Simulation summary

[r2SCAN+rVV10] matlockite-type NdOCl: volume = 18.4 Å³ per atom; vs measured: volume = 18.25 Å³/atom (diffraction)
[r2SCAN+rVV10] KGaAl2SnP4 (P63mc), (21-30) surface: E_surf = 1.02 J m⁻²
[r2SCAN] Lu3GeSe2 (#71): line resistivity at 8 nm linewidth and 300 K (square cross-section, r2SCAN) = 29.4 micro-ohm cm
[r2SCAN+rVV10] CsAg3Hg2SnAs4Se12 (#5): elastic shear modulus = 10 GPa, E = 25 GPa
[r2SCAN+rVV10] Hf4AsN4Cl2 (#166): incompressibility = 80 GPa
[HSE06] Pd3Pt5Se8 (#47): theoretical band gap = 0.40 eV
[r2SCAN] ErCo2B2C (I4/mmm): incompressibility = 191 GPa
[r2SCAN+rVV10] wurtzite InAs (P63mc): crystallographic density Dx = 5.60 g/cm^3, decomposition energy ΔEd (compound minus competing phases) = 7 meV atom⁻¹, energy of cohesion = 3.21 eV/atom; vs measured: InAs (phase not stated): density = 5.67 g/cm³ (single crystal, 4 K); InAs (zinc blende, F-43m): cohesive energy = 549 kJ/mol, or 2.85 eV per atom